Computed values

At the HSE03 level, SnPtS4 (P-3m1) (on the lattice of SnPtSe4) shows a theoretical minimum vertical band gap of 1.458 eV. At the PET-OMat-S (machine-learned potential) level, ZnSnSSe (No. 156) (remark: without LO-TO splitting) shows a highest phonon wavenumber at q = 0 (without LO–TO splitting) of 276 cm-1. According to r2SCAN meta-GGA, Ti2Pb3S7 (No. 139) has a mean density of states in a window of roughly ±0.4 eV centred on E_F of 0.107 states/eV per atom. According to MACE-MPA-0 (machine-learned potential), Cs2AgGaF6 (Fm-3m) has a compression modulus of 38 GPa. At the r2SCAN+rVV10 level, As3Ga3N4Sb2 (No. 156) shows a unit-cell parameter a of 3.146 Å, a unit-cell edge length c of 23.99 Å, a theoretical density of 5.924 g/cm³, a nearest-neighbor distance averaged over all atoms of 2.165 Å, a shortest Sb–neighbor distance in the first coordination shell of 2.737 Å and a maximum first-shell Sb–neighbour separation r_max of 3.522 Å. According to AM05, Al3CuLa (No. 107) has a formation energy per atom of -0.4 eV per atom. At the SevenNet-l3i5 (machine-learned potential) level, LaLuAl2O6 (P4/mmm) shows a volume of 11 Å³/atom. At the GGA-PBEsol level, BiPtBa (No. 187) (at a pressure of 2 GPa) shows a mean density of states in a window of roughly ±0.2 eV centred on E_F of 0.641 states/eV per atom and an average v_F of 4.138 10⁵ m/s. In the lab, GaN (P63mc) shows a volume of 11.52 Å³/atom (diffraction). According to GGA-PBEsol, rock-salt GaN (Fm-3m) has a volume of 9 Å³/atom. According to GGA-PBEsol, TaN (No. 186) (remark: doubtful) has an average v_F of 3.096 10⁵ m/s. When MoC (Fm-3m) is measured, the band gap is 0 eV (NaCl type, a metal, no gap). According to PW91, cubic MoC (No. 225) has a theoretical bandgap of 0.0 eV. At the MACE-MPA-0 (machine-learned potential) level, α-MoB2 (under +1.5% shear between [0001] and [11-20]) shows an E_strained − E_unstrained of 0.661 meV/atom and a shear stress of 1.627 GPa. At the PET-OMAD-S (machine-learned potential) level, Zn2PbGeO6 (R3) shows a lowest q = 0 optical phonon frequency ν_opt (minus sign if imaginary) of 104.3 cm-1. At the PET-OMAD-S (machine-learned potential) level, ZnY (No. 225) shows an energy per atom referenced to the CsCl-type structure of 309.2 meV/atom. At the GGA-PBEsol level, AlRbPBr (No. 9) (+1.5% (100) biaxial strain) shows a theoretical bandgap of 1.9 eV. Experiment gives unstrained ZnO (P63mc) a volume of 11.90 Å³/atom (298 K, diffraction). At the GGA-PBE level, wurtzite ZnO (P63mc) (+1.5% biaxial strain in the (11-20) plane) shows a volume of 13 Å³/atom. At the r2SCAN meta-GGA level, AlInY3N5 (No. 8) shows a m_h* (harmonic average over directions) of 1.038 m_0. In experiments on unstrained MgSiO3 (R-3), the volume is 8.75 Å³/atom (diffraction). According to rigid-ion Morse (force field), akimotoite (MgSiO3) (R-3) (-3% biaxial strain in the (0001) plane) has a volume of 9 Å³/atom. According to MACE-MPA-0 (machine-learned potential), ordered In0.5Ga0.5N (No. 156) has a second-order elastic constant C44 of 51.86 GPa, a Poisson's ratio (Voigt–Reuss–Hill average) of 0.275, an estimated Vickers hardness (empirical correlation) of 9.368 GPa, an aggregate compressional wave velocity V_P of 5.595 km s⁻¹, a transverse elastic wave velocity in the polycrystal of 3.118 km s⁻¹ and a Debye characteristic temperature from elastic data of 430.7 K. At the DFT-LDA level, MgAlInO4 (No. 160) (under +3% shear between [11-20] and [0001]) shows an E_strained − E_unstrained of 2.131 meV/atom and a shear stress of 2.071 GPa. At the GGA-PBEsol level, AlBN2 (Cm) (-1.6% biaxial strain in the (100) plane) (remark: without LO-TO splitting) shows a highest phonon wavenumber at q = 0 (without LO–TO splitting) of 1154 cm-1. At the GGA-PBE level, InAlSb2 (R3m) (at 2 GPa) shows a unit-cell parameter a of 4.481 Å, a unit-cell edge length c of 21.97 Å, a theoretical density of 5.025 g/cm³, a nearest-neighbor distance averaged over all atoms of 2.702 Å, a shortest Al–neighbor distance in the first coordination shell of 2.657 Å and a maximum first-shell Al–neighbour separation r_max of 2.710 Å. At the r2SCAN meta-GGA level, Pd6GeSi2 (No. 189) (+1% (0001) biaxial strain) shows a unit-cell parameter a of 6.599 Å, a unit-cell edge length c of 3.467 Å, a theoretical density of 9.744 g/cm³, a nearest-neighbor distance averaged over all atoms of 2.485 Å, a shortest Si–neighbor distance in the first coordination shell of 2.412 Å and a maximum first-shell Si–neighbour separation r_max of 2.670 Å. At the GGA-PBE level, HfTi2NbN4 (P2/m) (+0.75% shear strain between [100] and [010]) shows a mean density of states in a window of roughly ±0.2 eV centred on E_F of 0.436 states/eV per atom, an E_strained − E_unstrained of 0.297 meV/atom and a shear stress of 1.233 GPa. According to GGA-PBEsol, W2MoTaN4 (P3m1) (-3.6% uniaxial strain along [1-100]) has a mean density of states in a window of roughly ±0.2 eV centred on E_F of 0.310 states/eV per atom, an E_strained − E_unstrained of 24.16 meV/atom and a longitudinal stress in uniaxial tension (+) or compression (−) of -21.80 GPa. According to PBE+U, VCo3PO8 (No. 12) has a volume of 11 Å³/atom. According to GGA-PBEsol, Cr2NiS4 (No. 227) (remark: doubtful) has a formation energy per atom of -0.7 eV per atom. At the PBE+D3(BJ) level, HgF2 (No. 225) (remark: doubtful) shows an orientationally averaged electronic relative permittivity ε_r,∞ of 3.920. According to HSE06 hybrid DFT, a two-dimensional crystal of ScSbS3 (remark: doubtful) has an E_vac − E_VBM of 5.7 eV. At the GGA-PBE level, Hf2AlAgO6 (No. 123) (remark: doubtful) shows a mean density of states in a window of roughly ±0.2 eV centred on E_F of 0.163 states/eV per atom. According to r2SCAN meta-GGA, ordered Cd0.5Hg0.5Se0.25Te0.75 (No. 160) (+1.5% equibiaxial strain in (0001), other strain components zero) has an E_strained − E_unstrained of 4.434 meV/atom and an average in-plane stress (tensile positive) of 1.351 GPa. At the GGA-PBEsol level, LuF3 (P-3c1) (+3.6% uniaxial strain along [0001]) shows a longitudinal stress in uniaxial tension (+) or compression (−) of 6.601 GPa.